{"compound": "orthorhombic Mg3Zn2Se2Te3", "space_group": "No. 44", "method": "DFT (PBEsol)", "ΘD (elastic) [K]": 206.9}
{"compound": "rhombohedral WPo3Se8", "space_group": "No. 166", "method": "r²SCAN+rVV10", "mean atomic volume [Å³ per atom]": 28.7}
{"compound": "triclinic Ba4Hg2AsP3", "space_group": "No. 1", "system": "Cm ordered phase, 31% dissimilar pairs", "method": "MACE-MPA-0 (machine-learned potential)", "energy difference ΔE with respect to the Cm arrangement having 44% dissimilar-atom pairs [meV/atom]": 6.731}
{"compound": "cubic Nb7Ru", "space_group": "No. 229", "system": "uniaxially strained by +4.5% along [001]", "method": "r2SCAN meta-GGA", "D_calc [g/cm^3]": 8.872, "⟨dNN⟩ [Å]": 2.839, "shortest Ru nearest-neighbour distance [Å]": 2.839, "distance from Ru to its farthest first-shell neighbor [Å]": 2.839, "⟨ε⊥⟩ [%]": -1.262}
{"compound": "monoclinic Sc4AsP3S8Se8", "space_group": "No. 5", "method": "PET-OMat-S (machine-learned potential)", "remark": "without LO-TO splitting", "maximum zone-center phonon frequency (no LO-TO splitting) [cm^-1]": 560}
{"compound": "monoclinic CoPt5", "space_group": "No. 12", "method": "DFT (PBEsol)", "electronic DOS in a window of about ±0.2 eV centered on the Fermi energy [states/eV per atom]": 1.264, "degree of spin polarisation around EF [%]": -27.83, "maximum site-projected spin moment [μB]": 2.139}
{"compound": "ilmenite NiTiO3", "measured": "ordered moment = 2.25 μB (powder, for Ni, neutron diffraction)", "method": "GAM", "remark": "not the ground state", "maximum site-projected spin moment [μB]": 1.505}
{"compound": "tetragonal Cs2ReF2I4", "space_group": "No. 139", "method": "BEEF-vdW", "magnetization M [μB/atom]": 0.33}
{"compound": "trigonal Sr2CdZnO2Se2", "space_group": "No. 156", "method": "MACE-MPA-0 (machine-learned potential)", "G_Hill [GPa]": 21.11, "E_Hill [GPa]": 55.26, "single-crystal elastic constant C11 [GPa]": 84.97, "single-crystal elastic constant C12 [GPa]": 37.01, "single-crystal elastic constant C13 [GPa]": 32.13, "single-crystal elastic constant C33 [GPa]": 65.55}
{"compound": "tetragonal KO4Cl", "space_group": "No. 137", "measured": "KO4Cl (Pnma): band gap = 6.0 eV (approximate value)", "method": "PBE0@PBE", "calculated minimum direct band gap [eV]": 8.395}
{"compound": "tetragonal ZnLuAlTe4", "space_group": "No. 82", "method": "DFT (PBEsol)", "formation energy per atom [eV atom⁻¹]": -0.55}
{"compound": "CsCoC4O4", "space_group": "I-4", "method": "DD-r²SCANH", "calculated minimum direct band gap [eV]": 6.964}
{"compound": "tetragonal UFe4C4", "space_group": "No. 87", "method": "LDA+SOC", "electronic DOS in a window of about ±0.2 eV centered on the Fermi energy [states/eV per atom]": 1.310, "maximum site-projected spin moment [μB]": 0.059, "maximum absolute m_orb over all atomic sites [μB]": 0.032}
{"compound": "rhombohedral Zr2AlB", "space_group": "No. 166", "method": "DFT (PBEsol)", "calculated bandgap energy [eV]": 0.00}
{"compound": "Co7Ni", "space_group": "Fm-3m", "method": "SevenNet-0 (machine-learned potential)", "mean atomic volume [Å³ per atom]": 11.0}
{"compound": "BaSrZrTiO6", "space_group": "F-43m", "method": "PET-OMAD-S (machine-learned potential)", "mean atomic volume [Å³ per atom]": 13.2}
{"compound": "rhombohedral In3Al2P3As2", "space_group": "No. 160", "system": "(0001) biaxial strain, ε = -2.4%", "method": "r2SCAN meta-GGA", "mean atomic volume [Å³ per atom]": 23.7}
{"compound": "orthorhombic Cs2AuAs", "space_group": "No. 63", "method": "DFT-LDA", "directionally averaged hole effective mass (harmonic mean) [m_0]": 0.793}
{"compound": "monoclinic CuBa2Fe2N3", "space_group": "No. 15", "method": "r2SCAN meta-GGA", "calculated bandgap energy [eV]": 0.60}
{"compound": "cubic NaYCo4O8", "space_group": "No. 216", "method": "PET-OMat-S (machine-learned potential)", "minimum optical phonon frequency ω_min at the Γ point (imaginary modes negative) [cm^-1]": 163.3}
{"compound": "rhombohedral SrBiFeNbO6", "space_group": "No. 146", "method": "LDA+U", "magnetization M [μB/atom]": 0.40}
{"compound": "rhombohedral CsCrSe2", "space_group": "No. 166", "method": "PBEsol+SOC", "maximum site-projected spin moment [μB]": 3.007, "maximum absolute m_orb over all atomic sites [μB]": 0.002}
{"compound": "hexagonal Ta6FeP2", "space_group": "No. 189", "method": "TM", "formation energy per atom [eV atom⁻¹]": -0.51}
{"compound": "rhombohedral Sc4NiPt2Cu", "space_group": "No. 166", "method": "r2SCAN meta-GGA", "mean atomic volume [Å³ per atom]": 17.1}
{"compound": "C5H4N2O3Te2", "space_group": "P-1", "method": "HSE06+D3(BJ)", "calculated minimum direct band gap [eV]": 2.750}
{"compound": "rhombohedral Mo2CdC", "space_group": "No. 160", "method": "DFT (PBEsol)", "formation energy per atom [eV atom⁻¹]": -0.02}
{"compound": "orthorhombic RuAgCo", "space_group": "No. 25", "system": "lattice parameters set to RuIrCo values", "method": "DFT (PBEsol)", "electronic DOS in a window of about ±0.2 eV centered on the Fermi energy [states/eV per atom]": 1.245, "degree of spin polarisation around EF [%]": -43.12, "maximum site-projected spin moment [μB]": 1.620}
{"compound": "scheelite-type YVO4", "system": "[001] axis strained by -4.5%, remaining dimensions unchanged", "method": "SevenNet-0 (machine-learned potential)", "energy relative to the unstrained structure [meV/atom]": 16.79, "applied uniaxial stress (σ > 0 for tension) [GPa]": -10.27}
{"compound": "BaPt2P", "space_group": "I41/amd", "system": "+4.5% biaxial strain in the (110) plane", "method": "DFT-LDA", "mean atomic volume [Å³ per atom]": 25.9}
{"compound": "SnMoS4", "system": "nanosheet, +0.8% equibiaxial in-plane strain", "method": "optPBE-vdW", "ionization potential (IP) [eV]": 6.14}
{"compound": "orthorhombic CH2ClI", "space_group": "No. 33", "system": "2 GPa", "measured": "CH2ClI (Pna21) at ambient pressure: volume = 20.71 Å³/atom (180 K, diffraction)", "method": "rVV10", "mean atomic volume [Å³ per atom]": 17.0}
{"compound": "orthorhombic NbW5Mo6", "space_group": "No. 71", "method": "PET-OMat-S (machine-learned potential)", "K0 [GPa]": 264}